Simulation summary

[PET-MAD (a learned potential that was trained on r2SCAN), at its own relaxed structure and not DFT's] hexagonal CuS: formation enthalpy = -0.27 eV atom⁻¹ [measured: formation enthalpy -53.1 kJ/mol (covellite, 298.15 K)]
[rev-vdW-DF2] NaAlGe (space group P4/nmm): formation enthalpy = -0.22 eV atom⁻¹
[B3LYP] half-Heusler MnPtSn: formation enthalpy = -0.62 eV atom⁻¹
[rVV10] vacancy-ordered double perovskite Rb2TeBr6: formation enthalpy = -1.06 eV atom⁻¹
[r2SCAN+D4] barium thulium zinc oxide (BaTm2ZnO5) (space group Pnma, no. 62): formation enthalpy = -3.29 eV atom⁻¹
[r2SCAN+rVV10] CrB-type NbB: formation enthalpy = -0.87 eV atom⁻¹
[optB88-vdW] Ru2Si3 (space group Pbcn): formation enthalpy = -0.51 eV atom⁻¹
[revPBE+D3] CeCoIn5 (space group P4/mmm): formation enthalpy = -0.26 eV atom⁻¹
[revPBE] alpha-CaSiN2: formation enthalpy = -1.05 eV atom⁻¹
[r2SCAN+D3] beta-Ag2MoO4 (remark: D3 may have made this false): formation enthalpy = -1.31 eV atom⁻¹ [measured: formation enthalpy -840.6 kJ/mol (298.15 K)]
[DFT (PBEsol)] Cs3Sb2Br9 (space group P-3m1, no. 164): formation enthalpy = -1.19 eV atom⁻¹
[HSE06, corrected for spin-orbit coupling] aluminum iodide (AlI3) (space group P2_1/c, no. 14): formation enthalpy = -0.78 eV atom⁻¹ [measured: formation enthalpy -75 kcal/mol, or -0.813 eV/atom (298 K)]
[revPBE+D3] C14 ScFe2: formation enthalpy = -0.30 eV atom⁻¹
[BLYP] Rh2VSn (space group I4/mmm): formation enthalpy = -0.28 eV atom⁻¹
[DFT (PBE)] rutile-type OsO2: formation enthalpy = -0.89 eV atom⁻¹ [measured: formation enthalpy -70.4 kcal/mol, or -1.02 eV/atom (298 K)]
[DFT (LDA)] Ga2SnGeS6 (space group Fdd2, no. 43): formation enthalpy = -0.51 eV atom⁻¹
[RPBE] strontium bismuth oxide (Sr2Bi2O5) (space group Pnma, no. 62) (remark: it relaxed far from the starting structure): formation enthalpy = -1.85 eV atom⁻¹
[hybrid DFT (HSE06)] K3B6O10Br (space group R3m, no. 160): formation enthalpy = -2.46 eV atom⁻¹
[hybrid DFT (HSE06)] thorium oxide (ThO2) (space group Fm-3m, no. 225): formation enthalpy = -4.03 eV atom⁻¹ [measured: formation enthalpy -1222 kJ/mol (298 K)]
[HSE06+D3] L21-Ni2TiAl: formation enthalpy = -0.68 eV atom⁻¹
[DFT (PBE)] rock-salt LaP (space group Fm-3m): formation enthalpy = -1.59 eV atom⁻¹ [measured: formation enthalpy -72.2 kcal/mol (NaCl type)]
[r2SCAN0] neodymium aluminum germanide (NdAlGe) (space group I4_1md, no. 109): formation enthalpy = -0.87 eV atom⁻¹
[HSEsol] inverse Heusler Fe2CoGa: formation enthalpy = -0.10 eV atom⁻¹
[PBE0] 2H-MoSe2 (space group P6_3/mmc, no. 194): formation enthalpy = -0.77 eV atom⁻¹ [measured: formation enthalpy -234.2 kJ/mol, or -0.8091 eV/atom (powder, 298.15 K, fluorine-combustion calorimetry)]